| Formula | Space group | System | Theory | Remark | Largest spin moment on one atom [μB] | expt. |
|---|---|---|---|---|---|---|
| Na2H4NiSe2O10 | P-1, no. 2 | - | r2SCAN | - | 1.710 | - |
| Mg15PdC8 | F-43m, no. 216 | - | r2SCAN | doubtful: the moment doesn't fit the electron count, so bands are partly filled on this k-mesh | 0.349 | - |
| Zn2CrAl3O8 | R-3m | - | LDA | - | 2.999 | - |
| TiNbO4 | Pmma | - | HSEsol | - | 0.329 | - |
| Ba2LaNbO6 | P21/c, no. 14 | neutral vacant Ba site, simulation box of 40 atoms | r²SCAN+rVV10 | - | 0.532 | - |
| MnPt4Ni5(110) slab | P4/m, no. 83 | thickness t = 8.4 Å | HSE06 | doubtful: the result may have an error that comes from the set-up or the analysis | 4.154 | - |
| Ca3CrN3 | Cmcm | neutral Ca vacancy (site 1 of 2), 28-atom cell | PBEsol | doubtful: differences from other cells or methods may come from unequal k-meshes, smearings or other settings | 0.259 | - |
| Ti4RhCo | P4/mmm, no. 123 | - | HSE06 | doubtful | 1.550 | - |
| BaIrSbO6(11-20) slab | P312, no. 149 | thickness t = 10.6 Å | HSE06 | - | 0.568 | - |
| paramelaconite (Cu4O3) | - | - | HSE06 | - | 0.725 | ordered moment = 0.46 μB (for Cu, on Cu²⁺, the only magnetic site, by neutron diffraction, on a natural single crystal) |
| Ta2Cr2O11 | R-3m | H substituting for O (site 3 of 3), 1 in 22 | r²SCAN+rVV10 | doubtful: differences from other cells or methods may come from unequal k-meshes, smearings or other settings | 0.815 | - |
| molybdenum(IV) oxide (MoO2) | - | (111)-oriented slab, roughly 8 Å in thickness, outermost O sites occupied by Se | HSEsol | - | 1.397 | - |